First-principles data

Crystal, Method, Second-order elastic constant C12 [GPa], Second-order elastic constant C44 [GPa], Maximum atom-resolved spin moment [μ_B], lab value
γ-Ni, GGA-PBE, 156.7, 129.5, 0.669, "C12 = 154.9 GPa (fcc, 298 K), C44 = 123.5 GPa (10 MHz pulse-echo), ordered moment = 0.62 μB (for Ni, neutron scattering)"